First-principles data

According to HSE, a neutral O vacancy (site 3 of 3) in CaSnAs2O8 (C2/m) (supercell of 48 atoms) has a calculated maximum gap around the Fermi energy of 3.925 eV and a calculated E_gap (HOMO-LUMO) of 3.925 eV. At the TM level, Sr3Sc4O9 (R3) shows a calculated maximum gap around the Fermi energy of 3.333 eV and a calculated E_gap (HOMO-LUMO) of 3.333 eV. At the HSE level, Cd5HgSe6 (Cm) shows a calculated maximum gap around the Fermi energy of 1.200 eV and a calculated E_gap (HOMO-LUMO) of 1.200 eV. According to B3LYP, a B-for-C substitution in KC2N2I (C2/m) (sublattice concentration 1/8) has a calculated maximum gap around the Fermi energy of 4.382 eV, a calculated E_gap (HOMO-LUMO) of 1.520 eV, a total spin moment m_s of the cell of 1 μB and a highest spin magnetic moment among all atomic sites of 0.343 μB. At the HSE level, a Zr-for-In substitution in chalcopyrite CuInTe2 (sublattice concentration 1/10) (remark: doubtful) shows a calculated maximum gap around the Fermi energy of 0.695 eV and a highest spin magnetic moment among all atomic sites of 0.637 μB. Experiment gives undoped CuInTe2 (chalcopyrite, I-42d) a band gap of 0.95 eV (298 K). At the HSE level, a neutral Se interstitial in Sc2Se3 (C2/c) (supercell of 30 atoms) shows a calculated maximum gap around the Fermi energy of 1.440 eV and a calculated E_gap (HOMO-LUMO) of 1.440 eV. In experiments on undoped Sc2Se3 (Fddd), the band gap is 2.13 eV. At the DD-RSH-CAM level, a Ge-for-Sn substitution in SrSnO3 (Imma) (sublattice concentration 1/6) shows a calculated maximum gap around the Fermi energy of 4.743 eV and a calculated E_gap (HOMO-LUMO) of 4.743 eV. Experimentally, undoped SrSnO3 (perovskite, Pnma) has an optical gap of 4.06 eV. At the HSE level, a Se-for-Si substitution (site 2 of 2) in SiO2 (P212121) (sublattice concentration 1/8) shows a calculated maximum gap around the Fermi energy of 5.436 eV and a calculated E_gap (HOMO-LUMO) of 5.436 eV. When undoped SiO2 (amorphous, fused silica) is measured, the band gap is 9.0 eV (298 K). According to r²SCAN+D3(BJ), a Sb-for-Se substitution (site 6 of 6) in ordered WSe1.5Te0.5 (P1) (sublattice concentration 1/12) has a calculated maximum gap around the Fermi energy of 0.859 eV and a calculated E_gap (HOMO-LUMO) of 0.000 eV. According to HSE, NaNiO6I (P312) has a calculated maximum gap around the Fermi energy of 3.291 eV and a calculated E_gap (HOMO-LUMO) of 3.291 eV. At the GGA-PBEsol level, neutral antisite Al on the Ni sublattice in inverse spinel NiAl2O4 (Imma) (supercell of 28 atoms) (remark: doubtful: two programs disagree under PBEsol) shows a calculated maximum gap around the Fermi energy of 0.680 eV. Experiment gives undoped NiAl2O4 (spinel, Fd-3m) an optical gap of 3.34 eV (ceramic, 298 K, direct-transition plot, UV-Vis absorption). At the HSE level, Ge23Se (P1) (pair in the close arrangement) shows a calculated maximum gap around the Fermi energy of 0.367 eV and a calculated E_gap (HOMO-LUMO) of 0.041 eV. According to HISS, Ba3ZrFe2O9 (P-3m1) has a calculated maximum gap around the Fermi energy of 0.639 eV, a calculated E_gap (HOMO-LUMO) of 0.000 eV and a highest spin magnetic moment among all atomic sites of 3.844 μB. According to DFT-LDA, Mg2GaPN4 (Pmn21) has a calculated maximum gap around the Fermi energy of 2.611 eV and a calculated E_gap (HOMO-LUMO) of 2.611 eV. According to AM05, MgCdZn4O6 (P3) has a calculated maximum gap around the Fermi energy of 0.959 eV and a calculated E_gap (HOMO-LUMO) of 0.959 eV. According to HSE, SrHfV2O8 (P-1) has a calculated maximum gap around the Fermi energy of 4.695 eV and a calculated E_gap (HOMO-LUMO) of 4.695 eV. According to CAM-B3LYP, Al7P4As3 (Cm) has a calculated maximum gap around the Fermi energy of 4.951 eV and a calculated E_gap (HOMO-LUMO) of 4.951 eV. At the RS-DDH level, a neutral Rb vacancy in ordered Rb0.5K1.5AuSb (Pm) (supercell of 32 atoms) shows a calculated maximum gap around the Fermi energy of 1.065 eV and a highest spin magnetic moment among all atomic sites of 0.119 μB. At the HSE level, an In-for-Hg substitution (site 3 of 3) in ordered Cd0.5Hg0.375Zn0.125S (Pm) (doped with 8.33% indium) shows a calculated maximum gap around the Fermi energy of 1.372 eV and a calculated E_gap (HOMO-LUMO) of 0.000 eV. At the r²SCAN+D3(BJ) level, Mg2SnZnO4 (Pmm2) shows a calculated maximum gap around the Fermi energy of 1.285 eV and a calculated E_gap (HOMO-LUMO) of 1.285 eV. According to HSE, wolframite-type MgMoO4 has a calculated maximum gap around the Fermi energy of 3.959 eV and a calculated E_gap (HOMO-LUMO) of 3.959 eV. As measured, MgMoO4 (C2/m) has a band gap of 4.97 eV (single crystal, optical absorption edge). According to r²SCAN, a neutral As vacancy (site 3 of 3) in ordered Ga0.2Al0.8P0.4As0.6 (R3m) (supercell of 70 atoms) has a calculated maximum gap around the Fermi energy of 1.211 eV and a calculated E_gap (HOMO-LUMO) of 0.000 eV. At the r²SCAN+rVV10 level, a Sn-for-Zn substitution in kesterite Cu2ZnGeS4 (sublattice concentration 1/5) shows a calculated maximum gap around the Fermi energy of 0.763 eV and a calculated E_gap (HOMO-LUMO) of 0.763 eV. When undoped Cu2ZnGeS4 (I-4) is measured, the band gap is 2.11 eV (10 K, optical transmission). According to HSE, an In-for-Hg substitution (site 1 of 2) in Hg2GeTe4 (I-4) (sublattice concentration 1/10) has a calculated maximum gap around the Fermi energy of 0.676 eV and a calculated E_gap (HOMO-LUMO) of 0.000 eV. Measurements on undoped Hg2GeTe4 (I-4) find a band gap of 0.4 eV (polycrystal, Goldsmid-Sharp estimate from the measured Seebeck maximum).